Volume: calculated and measured

Tb2Co3Si5 (C2/c): calculated: DFT (r2SCAN) 14.67 Å³/atom; DFT (PBE) 14.9 Å³/atom | lab: 14.81 Å³/atom (diffraction)
Nd2WO6 (C2/c): calculated: DFT (r2SCAN) 14.01 Å³/atom; r²SCAN+U 14 Å³/atom | lab: 13.86 Å³/atom (diffraction)
C14H10O6U (C2/m): calculated: r²SCAN+rVV10 10.54 Å³/atom | lab: 11.34 Å³/atom (296 K, diffraction)
marcasite-type RuP2 (Pnnm): calculated: DFT (PBEsol) 14.28 Å³/atom; hybrid DFT (HSE06) 14.27 Å³/atom; revTPSS 14.33 Å³/atom; DFT (PBE) 14.71 Å³/atom; SevenNet-l3i5 (machine-learned potential) 14.74 Å³/atom; HSEsol 14.03 Å³/atom; DFT (r2SCAN) 14.58 Å³/atom; DFT (LDA) 14.08 Å³/atom | lab: 14.42 Å³/atom (diffraction)
OsTe2 (Pa-3): calculated: DFT (r2SCAN) 22.27 Å³/atom; PET-MAD-S 1.6 (machine-learned potential) 22.42 Å³/atom; hybrid DFT (HSE06) 21.73 Å³/atom; DFT (PBE) 22.59 Å³/atom; DFT (LDA) 21.43 Å³/atom; PBE0 21.84 Å³/atom; DFT (PBEsol) 21.79 Å³/atom; BLYP 24.11 Å³/atom | lab: 21.81 Å³/atom (diffraction)
Y2B3C2 (Cmmm): calculated: optB86b-vdW 12 Å³/atom; DFT (PBE) 12.11 Å³/atom; DFT (r2SCAN) 12.1 Å³/atom; r²SCAN+rVV10 12.03 Å³/atom; DFT (LDA) 11.54 Å³/atom | lab: 12.16 Å³/atom (diffraction)
C24H20ClNO2S2 (P-1): calculated: rVV10 10.49 Å³/atom | lab: 10.91 Å³/atom (150 K, diffraction)
Li2C6H4O8S2·2H2O (P-1): calculated: r²SCAN+rVV10 9.59 Å³/atom | lab: 10.08 Å³/atom (295 K, diffraction)